When rhombohedral PbTaNbV2O11 [No. 160] is calculated with SevenNet-l3i5 (machine-learned potential), the volume per atom is 16.1 Å^3/atom.

When a neutral aluminum monovacancy in cubic RhCoZnAl [No. 216] (32-site supercell) is calculated with HSE12, the near-Fermi-level density of states (DOS, window half-width ≈ 0.4 eV) is 0.314 states/eV per atom, the spin polarisation of the electronic states near the Fermi level is -9.98 %, the total magnetic moment per cell is 11.83 μB and the max. atomic spin moment ms is 2.178 μB.

When a neutral oxygen monovacancy (site 2 of 2) in monoclinic LiCO2 [No. 14] (32-site supercell) is calculated with DFT (PBEsol), the mean outward displacement of first-shell atoms from the defect site is -0.279 Å and the greatest distance moved by any host atom is 0.282 Å.

When the orthorhombic Ta5W (100) surface [No. 65] (d_slab = 13.8 Å) is calculated with DFT (PBEsol), the γ_surf is 2.77 J m⁻².

We ran DFT (r2SCAN) on W substituting for Nb (site 4 of 4) in Ta2Nb4C3 [Cm] (1 in 12) and found that its ΔE_sub is 0.70 eV.

We ran WC on monoclinic InGaB4As6 [No. 8] (remark: doubtful: it includes the strain energy of another functional's geometry) and found that its enthalpy of mixing ΔH_mix from the Imm2 end members GaB2As3 and InB2As3 is 7.672 meV/atom.

We ran DSH on wurtzite BeO [P63mc] and found that its calculated widest gap in the density of states around EF is 11.39 eV and its calculated energy gap between occupied and unoccupied states is 11.39 eV. As measured, it has a band gap of 10.6 eV (wurtzite).

We ran vdW-DF-C09 on an arsenic-for-tellurium substitution (site 1 of 3) in rhombohedral MgTe [No. 160] (substitution level 1/21) (remark: doubtful: it includes the strain energy of another functional's geometry) and found that its ΔE_sub is 2.14 eV.

When the tetragonal SrPtZn (100) surface [No. 129] (d_slab = 8.7 Å) is calculated with PET-MAD-S 1.6 (machine-learned potential), the γ_surf is 0.91 J m⁻².

When Al substituting for Si (site 1 of 2) in HfWSi2C4 [P3m1] (1 in 8) is calculated with hybrid DFT (HSE06) (remark: doubtful: it includes the strain energy of another functional's geometry), the ΔE_sub is 0.49 eV.

We ran r2SCAN+SOC on a neutral hydrogen interstitial defect in tetragonal Zr2PdZn2 [No. 127] (30-atom supercell, referenced to the pure elements) (remark: doubtful: it includes the strain energy of another functional's geometry) and found that its E_form is -0.58 eV.

We ran DFT (r2SCAN) on a lutetium-for-magnesium substitution in layered hexagonal MgMoN2 (substitution level 1/8) (remark: doubtful) and found that its ΔE_sub is 0.27 eV.

When neutral tellurium on the selenium site (site 1 of 2) in orthorhombic Cd4SSe2Te [No. 28] (32-site supercell) is calculated with HISS, the calculated widest gap in the density of states around EF is 1.692 eV and the calculated energy gap between occupied and unoccupied states is 1.692 eV.

When tetragonal Sr2CaInN [No. 123] is calculated with r2SCAN+SOC, the near-Fermi-level density of states (DOS, window half-width ≈ 0.4 eV) is 0.775 states/eV per atom.

When the (100) surface of Ca2CuFeO3S [P4/nmm] (9.4 Å film) is calculated with HISS, the max. atomic spin moment ms is 4.101 μB.

We ran DFT (r2SCAN) on a neutral Cu vacancy (next to 12 Au) in Au8Cu3 [C2/m] (33-atom cell, Cu-rich) and found that its E_form is 0.42 eV.

When a neutral palladium monovacancy (site 1 of 2) in hexagonal ScHfPd6 [No. 194] (32-site supercell) is calculated with DFT (r2SCAN), the near-Fermi-level density of states (DOS, window half-width ≈ 0.4 eV) is 0.356 states/eV per atom.

When tetragonal K2Cu2Si3C [No. 107] is calculated with v2-sregTM, the directionally averaged hole effective mass (harmonic mean) is 0.737 m_e.

We ran hybrid DFT (HSE06) on the tetragonal LaAu4 (001) surface [No. 139] (d_slab = 4.8 Å) and found that its calculated bandgap is 0.00 eV.

When a neutral lithium interstitial defect in infinite-layer CaCuO2 (32-site supercell) is calculated with hybrid DFT (HSE06), the near-Fermi-level density of states (DOS, window half-width ≈ 0.4 eV) is 0.120 states/eV per atom.

When the hcp Ba (10-10) surface [No. 194] (d_slab = 11.3 Å) is calculated with optB88-vdW, the near-Fermi-level density of states (DOS, window half-width ≈ 0.2 eV) is 1.411 states/eV per atom.

We ran DFT (r2SCAN) on a zinc-for-aluminum substitution in tetragonal CaGa3Al [No. 107] (substitution level 1/9) and found that its unit-cell parameter a is 4.322 Å, its length of lattice vector c is 10.74 Å, its mean dopant-site bond length (CN = 5) is 2.529 Å and its volume change per atom is -0.607 %.

When HoNi2B2C [I4/mmm] is calculated with DFT (PBEsol), the net spin moment is 0.61 μ_B/atom. In experiments on it, the saturation moment per atom is 1.667 μB (single crystal, in a saturating field, 2 K, SQUID magnetisation).

We ran HSE06@PBE on the monoclinic SiGe2N4 (010) surface [No. 11] (d_slab = 4.5 Å) and found that its IP is 6.82 eV.